Computed values

- Cu3Au-type Ni₃Mn: LAK density of electronic states g(E) within roughly 0.2 eV on either side of the Fermi level 0.443 states/eV per atom, electron spin polarization in an energy window around EF -42.95 %, max. atomic spin moment ms 3.708 Bohr magnetons; vs measured: ordered moment 3.18 μB (powder, for Mn, ordered, W = 0.905, neutron diffraction)
- Hf₂TaSe₂Te₄ (space group P3m1, No. 156): DFT (r2SCAN) (remark: doubtful: it includes the strain energy of another functional's geometry) formation enthalpy -0.96 eV atom⁻¹
- Sc₂CuO₄ (space group P4/ncc, No. 130): DFT (r2SCAN) (remark: not the ground state) net spin moment 0.14 μB per atom
- In₄Al₂N₅P (space group P3m1, No. 156): PET-MAD-S 1.6 (machine-learned potential) frequency of the lowest Γ-point optical mode (negative values denote imaginary frequencies) 45.27 cm-1
- Mg₂ZnCu₂O₅ (space group Imm2, No. 44), using the Mg₂ZnCd₂O₅ cell parameters: r²SCAN+rVV10 density of electronic states g(E) within roughly 0.2 eV on either side of the Fermi level 0.368 states/eV per atom, electron spin polarization in an energy window around EF -99.83 %, max. atomic spin moment ms 0.633 Bohr magnetons
- YPdAl₅ (space group P4/mmm, No. 123), using the YNiAl₅ cell parameters: DFT-PBEsol phonon contribution to the basal-plane electrical resistivity at 300 K 7.854 uOhm cm, 300 K lattice-scattering resistivity along c 17.32 uOhm cm, λ 0.242, electron mean free path λ (300 K) 17.03 nm
- ZrWN₂ (space group P6̄m2, No. 187): hybrid DFT (HSE06) density of electronic states g(E) within roughly 0.2 eV on either side of the Fermi level 0.314 states/eV per atom, average electron speed at the Fermi level 6.752 10⁵ m/s
- gallium niobate (space group I4̄, No. 82), +1% [110] uniaxial strain: DFT (LDA) volume per atom 24.9 Å^3/atom; vs measured: unstrained GaNbO4 (C2): volume 12.59 Å³/atom (diffraction)
- Bi2Sn3Sb6 (space group R3m): DFT-PBEsol elastic stiffness coefficient c33 59.45 GPa, elastic stiffness coefficient c44 37.03 GPa, Voigt-Reuss-Hill Poisson ratio ν_VRH 0.275, polycrystalline longitudinal sound velocity 3.219 km/s, transverse elastic wave velocity in the polycrystal 1.792 km/s, elastic Debye temperature θD 191.7 K
- Sc₂HfAu (space group P4/mmm, No. 123): DFT (LDA) density of electronic states g(E) within roughly 0.2 eV on either side of the Fermi level 1.055 states/eV per atom, average electron speed at the Fermi level 3.133 10⁵ m/s
- YSc₂InN₄ (space group Cmmm, No. 65), (001)-plane biaxial strain: +1%: sX-LDA volume per atom 12.3 Å^3/atom
- CrNiO3 (space group R-3): DFT (LDA) (remark: doubtful: it includes the strain energy of another functional's geometry) formation enthalpy -1.72 eV atom⁻¹